Simulation summary

GGA-PBEsol run on KLiTa₂O₆ (R3), +0.75% biaxial strain in the (0001) plane (remark: without LO-TO splitting) finished: highest zone-center phonon = 936 cm⁻¹
GGA-PBEsol run on AgAuTe (Cmcm), -1.5% uniaxial strain along [001] (remark: without LO-TO splitting) finished: highest zone-center phonon = 190 cm⁻¹
GGA-PBEsol run on antiperovskite Y₃InC, +2.4% biaxial strain in the (110) plane, other dimensions held (remark: without LO-TO splitting) finished: highest zone-center phonon = 316 cm⁻¹
GGA-PBEsol run on HfZr3S8 (P-43m) (remark: without LO-TO splitting) finished: highest zone-center phonon = 381 cm⁻¹
PET-OMat-S+D3(BJ) (machine-learned potential) run on trigonal tellurium (P3₂21), -0.75% biaxial strain in the (0001) plane (remark: without LO-TO splitting) finished: highest zone-center phonon = 134 cm⁻¹; vs experiment: unstrained Te (hexagonal (trigonal) tellurium, P3121): highest zone-centre phonon = 141.1 cm⁻¹ (Raman)
PET-OMat-S (machine-learned potential) run on VSi₄C₅ (R3m) (remark: without LO-TO splitting) finished: highest zone-center phonon = 857 cm⁻¹
PET-OMat-S (machine-learned potential) run on Sn₂SbVO₆ (Amm2) (remark: without LO-TO splitting) finished: highest zone-center phonon = 796 cm⁻¹
r²SCAN run on gamma-titanium aluminide (remark: without LO-TO splitting) finished: highest zone-center phonon = 316 cm⁻¹
PET-MAD-S 1.6 (machine-learned potential) run on Nb2AlC MAX phase (P63/mmc), at 6 GPa (remark: without LO-TO splitting) finished: highest zone-center phonon = 638 cm⁻¹
GGA-PBEsol run on γ-CuI (F-43m), -2.25% biaxial strain in the (111) plane, other dimensions held (remark: without LO-TO splitting) finished: highest zone-center phonon = 164 cm⁻¹; vs experiment: unstrained CuI (F-43m): highest zone-centre phonon = 126 cm⁻¹ (300 K, inelastic neutron scattering)
SevenNet-l3i5 (machine-learned potential) run on GeTi₃C₃Sn (Pmmm) (remark: without LO-TO splitting) finished: highest zone-center phonon = 531 cm⁻¹
SevenNet-l3i5 (machine-learned potential) run on scandium aluminate (R3̄c) (remark: without LO-TO splitting) finished: highest zone-center phonon = 722 cm⁻¹
GGA-PBE run on ordered Sn₀.₅Ge₀.₅O₂ (Cmmm), +3% uniaxial strain along [001], other dimensions held (remark: without LO-TO splitting) finished: highest zone-center phonon = 702 cm⁻¹
r²SCAN run on LiCuIBr (P3m1) (remark: without LO-TO splitting) finished: highest zone-center phonon = 290 cm⁻¹
PBE+D4 run on magnesium iodide (R3̄m) (remark: without LO-TO splitting) finished: highest zone-center phonon = 266 cm⁻¹
rev-vdW-DF2 run on titanium (P6/mmm) (remark: without LO-TO splitting) finished: highest zone-center phonon = 214 cm⁻¹
PET-OMat-S (machine-learned potential) run on TiBiO3 (Pm-3m) (remark: without LO-TO splitting) finished: highest zone-center phonon = 485 cm⁻¹
LDA run on lead selenide, sheet (remark: without LO-TO splitting) finished: highest zone-center phonon = 176 cm⁻¹
optB88-vdW run on tetragonal rutile tin dioxide, +1.6% uniaxial strain along [001] (remark: without LO-TO splitting) finished: highest zone-center phonon = 697 cm⁻¹; vs experiment: unstrained SnO2 (rutile, P42/mnm): highest zone-centre phonon = 776 cm⁻¹ (B2g Raman)
MACE-MPA-0+D3(BJ) (machine-learned potential) run on CuSO3 (P21/m) (remark: without LO-TO splitting) finished: highest zone-center phonon = 920 cm⁻¹
GGA-PBEsol run on NbSiP (P4/nmm) (remark: without LO-TO splitting) finished: highest zone-center phonon = 474 cm⁻¹
GGA-PBE run on β-GaAlO3 (C2/m) (remark: without LO-TO splitting) finished: highest zone-center phonon = 763 cm⁻¹
MACE-MPA-0 (machine-learned potential) run on Ti₃Nb₂Ru₅ (P2/m) (remark: without LO-TO splitting) finished: highest zone-center phonon = 297 cm⁻¹
PBE+D3(BJ) run on ordered In₀.₅Ga₀.₅S (P6₃mc), on the lattice of InGaSe2 (remark: without LO-TO splitting) finished: highest zone-center phonon = 290 cm⁻¹